With DFT (r2SCAN), we obtain for TiRuO3 [Cc] a density of 6.358 g/cm³, a mean distance to the nearest neighbour of 1.962 Å, a lattice constant a of 8.749 Å, a lattice constant b of 4.756 Å, a lattice constant c of 5.801 Å and a β of the conventional cell of 121.5 °.

With DFT (r2SCAN), we obtain for RuNiSi4 [P4/mmm] a density of 5.430 g/cm³, a mean distance to the nearest neighbour of 2.352 Å, a lattice constant a of 3.835 Å, a lattice constant c of 5.658 Å and a mean distance from the Ru site to its 8 nearest neighbours of 2.431 Å.

Calculations on SnGe2S3 [Immm] with DFT (PBEsol) yield a density of 4.857 g/cm³, a mean distance to the nearest neighbour of 2.675 Å, a lattice constant a of 3.854 Å, a lattice constant b of 5.485 Å, a lattice constant c of 11.65 Å and a mean distance from the S site to its 6 nearest neighbours of 2.739 Å.

With DFT (PBEsol), we obtain for BaSrHf2O6 [P4/mmm] a density of 7.925 g/cm³, a lattice constant a of 4.141 Å and a lattice constant c of 8.282 Å.

As measured, Ni (Fm-3m) has a density of 8.91 g/cm³ (fcc, 298 K). Calculations on nickel (Ni) [Fm-3m] with DFT (PBEsol) (remark: doubtful) yield a density of 9.392 g/cm³.

When Zr2CIn (P63/mmc) is measured, the density is 7.1 g/cm³ (theoretical density from lattice parameters) and a = 3.34, c = 14.91 Å (MAX phase). Calculations on Zr2CIn MAX phase with DFT (PBEsol) yield a density of 7.166 g/cm³, a mean distance to the nearest neighbour of 2.500 Å, a lattice constant a of 3.330 Å, a lattice constant c of 14.93 Å and a mean distance from the In site to its 12 nearest neighbours of 3.242 Å.

Calculations on InGaSb2 [Cm] with DFT (PBEsol) yield a density of 5.620 g/cm³ and a mean distance to the nearest neighbour of 2.694 Å.

Calculations on Zn4TeSe3 [P-43m] with DFT (r2SCAN) yield a density of 5.383 g/cm³, a mean distance to the nearest neighbour of 2.489 Å, a lattice constant a of 5.780 Å and a mean distance from the Zn site to its 4 nearest neighbours of 2.504 Å.

Calculations on VNb2CN2 [C2] with DFT (PBEsol) yield a density of 7.551 g/cm³, a mean distance to the nearest neighbour of 2.157 Å, a lattice constant a of 6.284 Å, a lattice constant b of 5.025 Å, a lattice constant c of 4.010 Å and a β of the conventional cell of 106.0 °.

With rev-vdW-DF2, we obtain for Pb3GeO4 [Cm] a density of 8.748 g/cm³, a mean distance to the nearest neighbour of 2.125 Å, a lattice constant a of 5.063 Å, a lattice constant b of 4.921 Å, a lattice constant c of 11.56 Å and a β of the conventional cell of 91.22 °.

In the lab, GeSb2Te4 (stable, layered, R-3m) shows a density of 6.467 g/cm³ (calculated from lattice parameters). Calculations on GST124 (GeSb2Te4) [R3m] with rVV10 yield a density of 5.986 g/cm³, a mean distance to the nearest neighbour of 3.029 Å, a lattice constant a of 4.355 Å, a lattice constant c of 41.89 Å and a mean distance from the Sb site to its 6 nearest neighbours of 3.145 Å.

Experiment gives NaI (Fm-3m) a density of 3.67 g/cm³ (undoped). With DFT (PBEsol), we obtain for sodium iodide (NaI) [Pm-3m] a density of 3.926 g/cm³, a mean distance to the nearest neighbour of 3.453 Å, a lattice constant a of 3.987 Å and a mean distance from the Na site to its 8 nearest neighbours of 3.453 Å.

With DFT (PBEsol), we obtain for GeCuTe2 [P4/mmm] a density of 7.253 g/cm³, a mean distance to the nearest neighbour of 2.798 Å, a lattice constant a of 4.002 Å, a lattice constant c of 5.596 Å and a mean distance from the Ge site to its 6 nearest neighbours of 2.819 Å.

With DFT (PBE), we obtain for Pb2ZrRuO6 [C2/m] a density of 8.647 g/cm³, a mean distance to the nearest neighbour of 2.140 Å, a lattice constant a of 9.936 Å, a lattice constant b of 5.755 Å, a lattice constant c of 5.791 Å and a β of the conventional cell of 125.4 °.

Calculations on Rb2Sn2O5 [P4/mmm] with DFT (PBEsol) yield a density of 5.566 g/cm³, a mean distance to the nearest neighbour of 2.215 Å, a lattice constant a of 3.994 Å, a lattice constant c of 9.132 Å and a mean distance from the Sn site to its 5 nearest neighbours of 2.037 Å.

With DFT (PBE), we obtain for Ge2HfNbO6 [P4/mmm] a density of 6.379 g/cm³, a mean distance to the nearest neighbour of 2.165 Å, a lattice constant a of 4.061 Å, a lattice constant c of 8.090 Å and a mean distance from the Ge site to its 12 nearest neighbours of 2.870 Å.

With r2SCAN+D3(BJ), we obtain for K2CdH2Br2 [P4/mmm] a density of 3.337 g/cm³, a mean distance to the nearest neighbour of 2.583 Å, a lattice constant a of 4.287 Å, a lattice constant c of 9.542 Å and a mean distance from the Cd site to its 4 nearest neighbours of 2.144 Å.

Calculations on MgSnZn2O4 [P3m1] with DFT (PBE) yield a density of 5.058 g/cm³, a mean distance to the nearest neighbour of 2.037 Å, a lattice constant a of 3.351 Å, a lattice constant c of 11.40 Å and a mean distance from the Sn site to its 4 nearest neighbours of 2.359 Å.

In experiments on GeO2 (α, tetragonal, P42/mnm), the density is 6.239 g/cm³ (293 K). Calculations on β-quartz germanium dioxide with DFT (PBEsol) yield a density of 3.521 g/cm³, a mean distance to the nearest neighbour of 1.738 Å, a lattice constant a of 5.382 Å, a lattice constant c of 5.902 Å and a shortest distance from Ge to another atom of 1.738 Å.

Calculations on In2TlAlSb4 [P-4m2] with DFT (PBE) yield a density of 5.560 g/cm³, a mean distance to the nearest neighbour of 2.821 Å, a lattice constant a of 4.636 Å, a lattice constant c of 13.17 Å and a mean distance from the Tl site to its 4 nearest neighbours of 2.907 Å.

Calculations on MgHg2SnO5 [P3m1] with r2SCAN+D3(BJ) yield a density of 8.480 g/cm³, a mean distance to the nearest neighbour of 2.172 Å, a lattice constant a of 3.240 Å, a lattice constant c of 13.45 Å and a mean distance from the Mg site to its 6 nearest neighbours of 2.172 Å.

Calculations on LiBaLaHf3O9 [P3m1] with DFT (PBE) yield a density of 7.476 g/cm³, a mean distance to the nearest neighbour of 2.129 Å, a lattice constant a of 5.838 Å, a lattice constant c of 7.243 Å and a mean distance from the Ba site to its 3 nearest neighbours of 2.831 Å.

With PBE+D3(BJ), we obtain for ScIn2P2Bi [P-6m2] a density of 5.123 g/cm³, a mean distance to the nearest neighbour of 2.711 Å, a lattice constant a of 4.656 Å, a lattice constant c of 9.418 Å and a mean distance from the Bi site to its 5 nearest neighbours of 2.886 Å.

In experiments on Mg2PtSi (P63/mmc), a = 4.254, c = 8.542 Å (diffraction). With DFT (PBEsol), we obtain for Mg2PtSi [P63/mmc] a density of 6.741 g/cm³, a mean distance to the nearest neighbour of 2.640 Å, a lattice constant a of 4.272 Å, a lattice constant c of 8.473 Å and a mean distance from the Si site to its 3 nearest neighbours of 2.466 Å.

Calculations on CsRbMgSe2 [P-4m2] with DFT (PBEsol) yield a density of 3.852 g/cm³, a mean distance to the nearest neighbour of 3.007 Å, a lattice constant a of 4.914 Å, a lattice constant c of 7.153 Å and a mean distance from the Rb site to its 8 nearest neighbours of 3.423 Å.

Measurements on GaBO3 (R-3c) find a = 4.571, c = 14.192 Å (single crystal, 293 K, single-crystal X-ray diffraction). Calculations on calcite-type gallium borate [R-3c] with DFT (PBEsol) yield a density of 4.962 g/cm³, a mean distance to the nearest neighbour of 1.503 Å, a lattice constant a of 4.585 Å, a lattice constant c of 14.18 Å and a mean distance from the Ga site to its 6 nearest neighbours of 1.995 Å.

With PBE+D3(BJ), we obtain for Al4TeSe2S [P3m1] a density of 3.517 g/cm³, a mean distance to the nearest neighbour of 2.472 Å, a lattice constant a of 3.771 Å, a lattice constant c of 16.32 Å and a mean distance from the Al site to its 4 nearest neighbours of 2.498 Å.

Experiment gives CdTe (P63mc) a density of 5.9 g/cm³ (wurtzite, 300 K) and a = 4.57, c = 7.47 Å (hexagonal). With DFT (PBEsol), we obtain for wurtzite cadmium telluride a density of 5.821 g/cm³, a mean distance to the nearest neighbour of 2.811 Å, a lattice constant a of 4.585 Å, a lattice constant c of 7.520 Å and a mean distance from the Te site to its 4 nearest neighbours of 2.812 Å.

Calculations on In3Ga2N4As [Imm2] with DFT (PBEsol) yield a density of 6.482 g/cm³, a mean distance to the nearest neighbour of 2.104 Å, a lattice constant a of 3.453 Å, a lattice constant b of 3.590 Å, a lattice constant c of 25.41 Å and a mean distance from the N site to its 4 nearest neighbours of 2.108 Å.

Calculations on SnIn2Te4 [I-4m2] with DFT (r2SCAN) yield a density of 6.312 g/cm³, a mean distance to the nearest neighbour of 2.952 Å, a lattice constant a of 6.161 Å, a lattice constant c of 11.90 Å and a mean distance from the In site to its 6 nearest neighbours of 3.034 Å.

With DFT (PBEsol), we obtain for MgCu3S2Se2 [P3m1] a density of 4.642 g/cm³, a mean distance to the nearest neighbour of 2.281 Å, a lattice constant a of 3.774 Å, a lattice constant c of 12.67 Å and a mean distance from the Cu site to its 4 nearest neighbours of 2.316 Å.

With DFT (PBEsol), we obtain for magnesium selenate (MgSeO4) [Cmcm] a density of 3.800 g/cm³, a mean distance to the nearest neighbour of 1.719 Å, a lattice constant a of 5.444 Å, a lattice constant b of 8.224 Å, a lattice constant c of 6.531 Å and a mean distance from the Se site to its 4 nearest neighbours of 1.663 Å.